Task: estimate the CHGNet 0.3.0 (machine-learned potential) result for TiV2MoO8 (space group P-1).
Answer: K0 168 GPa

Q: What does MACE-MPA-0 (machine-learned potential) give for Ba2Sn (space group Pnma)?
A: The volume is 43.4 Å^3/atom.

Task: estimate the PW91 result for the (11-20) facet of W6Mo (space group R-3) (t_film = 17.9 Å).
Answer: work function Φ 4.04 eV

Q: What does DFT (PBE) give for Sn3Ge3Se3Te2S (space group Amm2) (remark: doubtful: it includes the strain energy of another functional's geometry)?
A: The formation energy per atom is -0.25 eV atom⁻¹.

In the lab, KCl (Fm-3m) shows an ionisation energy of 8.72 eV (photoelectric threshold).
Task: estimate the PBE+D4 result for the (110) facet of B2 muriate of potash (t_film = 16.3 Å).
Answer: ionization energy 5.45 eV

Q: What does SevenNet-l3i5 (machine-learned potential) give for a P_As^0 center (site 2 of 3) in ordered InP0.125As0.875 (space group I-42m) (32-atom cell, chemical potentials of the pure elements)?
A: The ΔEf is -0.06 eV.

Q: What does DFT (r2SCAN) give for Pb substituting for Sb in trigonal Cs3Sb2Br9 (space group P-3m1) (1 in 4) (remark: doubtful: the moment doesn't fit the electron count, so bands are partly filled on this k-mesh)?
A: The net spin magnetic moment per cell is 0.536 Bohr magnetons and the largest atomic spin magnetic moment is 0.050 Bohr magnetons.

Q: What does LDA+U give for the (001) facet of TiGeO4 (space group I41/a) (t_film = 10.2 Å)?
A: The electron affinity (EA) is 4.74 eV.

Task: estimate the SevenNet-l3i5 (machine-learned potential) result for a Co_Pt center in Ir7Pt (space group Cmmm) (sublattice concentration 1/4).
Answer: substitutional energy -0.57 eV

Task: estimate the WC result for the (110) facet of YScN2 (space group P4/mmm) (t_film = 11.8 Å) (remark: doubtful: the gap is so narrow that the bands may be crossed or inverted).
Answer: calculated E_gap 0.02 eV

Task: estimate the DFT (PBE) result for ordered Mg0.8Zn0.2O (space group C2/m) (remark: doubtful: it includes the strain energy of another functional's geometry).
Answer: formation energy per atom -2.44 eV atom⁻¹

Q: What does DFT (PBE) give for HfSiC2 (space group R3m)?
A: The a-axis length is 3.310 angstrom, the unit-cell parameter c is 16.79 angstrom, the calculated density is 7.211 g/cm^3, the average nearest-neighbor distance is 1.976 angstrom and the average distance from Hf to its 4 nearest neighbors is 2.137 angstrom.

Task: estimate the DFT (PBE) result for an atomically thin sheet of ordered WS0.5Se1.5 (space group P2/m) (thickness 1 layer) (remark: doubtful).
Answer: electron affinity (EA) 3.27 eV

Q: What does SCAN give for the (11-20) facet of Cd2HgSeTe2 (space group P3m1) (t_film = 4.5 Å) (remark: doubtful: it includes the strain energy of another functional's geometry)?
A: The surface energy per unit area is 0.18 J/m².

Q: What does DFT (PBE) give for the (010) surface of ScGaAl2N4 (space group Cm) (4.9 Å film)?
A: The surface energy per unit area is 1.69 J/m².

Q: What does PBE+D3(BJ) give for an atomically thin sheet of BiSbSe2Te (space group R3m) (2-layer slab)?
A: The cleaving energy is 0.42 J/m².

Experimentally, Cr2Te3 (P-31c) has a volume of 24.27 Å³/atom (diffraction).
Task: estimate the PET-OMat-S (machine-learned potential) result for dichromium tritelluride (space group R-3).
Answer: volume 25.3 Å^3/atom

Task: estimate the PBE+U result for the (11-20) facet of BaCeO2F2 (space group R3m) (t_film = 4.1 Å).
Answer: surface energy per unit area 0.41 J/m²

Task: estimate the DFT (LDA) result for rocksalt indium monophosphide (remark: doubtful).
Answer: D(E) averaged from about 0.4 eV below to about 0.4 eV above EF 0.496 states/eV per atom

Q: What does PET-OMat-S (machine-learned potential) give for Mg5ZnCdSe7 (space group Imm2)?
A: The maximum phonon frequency at Γ (simulation cell) is 276.3 cm⁻¹ and the energy of mixing ΔE_mix (reference states: Mg5Zn2Se7 and Mg5Cd2Se7, both in space group Immm) is -0.314 meV atom⁻¹.

Task: estimate the SCAN result for Cs2Pb2I5Br (space group I4/mmm).
Answer: formation energy per atom -1.32 eV atom⁻¹

When TiN (Fm-3m) is measured, the work function is 3.74 eV.
Task: estimate the WC result for the (001) facet of delta-titanium(III) nitride (t_film = 6.4 Å).
Answer: work function Φ 2.96 eV

Task: estimate the DFT (PBE) result for In2GaAlP2As2 (space group Pm).
Answer: average distance from Ga to its 4 nearest neighbors 2.444 angstrom and average distance from In to its 4 nearest neighbors 2.613 angstrom

Q: What does revPBE give for an atomically thin sheet of WSSe (remark: doubtful)?
A: The electron affinity (EA) is 4.01 eV.

Task: estimate the HSE06@PBE result for the (11-20) surface of ZnSiN2 (space group P3m1) (4.6 Å film).
Answer: electron affinity (EA) 4.12 eV

Task: estimate the SevenNet-0 (machine-learned potential) result for a v_N^0 center (site 7 of 7) in Sc4In3N7 (space group Cm) (42-atom cell, chemical potentials of the pure elements).
Answer: ΔEf 2.46 eV

Q: What does DFT (PBEsol) give for a sheet of GeSb2Te4 (remark: doubtful)?
A: The electron affinity (EA) is 4.20 eV.

Q: What does SCAN give for a Sn_Ga center in ordered In0.75Ga0.25N (space group P3m1) (sublattice concentration 1/4)?
A: The calculated E_gap (HOMO-LUMO) is 0.000 eV.

Task: estimate the DFT (LDA) result for the (001) facet of Hf2N2O (space group C2/c) (t_film = 7.2 Å).
Answer: ionization energy 7.35 eV

Q: What does DFT (LDA) give for Ga substituting for Ge (site 12 of 13) in Ge13Si (space group R3m) (2.56% Ga)?
A: The calculated E_gap (HOMO-LUMO) is 0.000 eV.

As measured, bulk GeO2 (hexagonal, quartz type, P3121) has a band gap of 6.6 eV.
Task: estimate the HSE06@PBE result for the (0001) surface of α-quartz GeO2 (space group P3121) (7.6 Å film).
Answer: calculated E_gap 4.56 eV

Task: estimate the WC result for the (100) surface of VCoSi (space group Pnma) (11.8 Å film).
Answer: D(E) averaged from about 0.2 eV below to about 0.2 eV above EF 0.731 states/eV per atom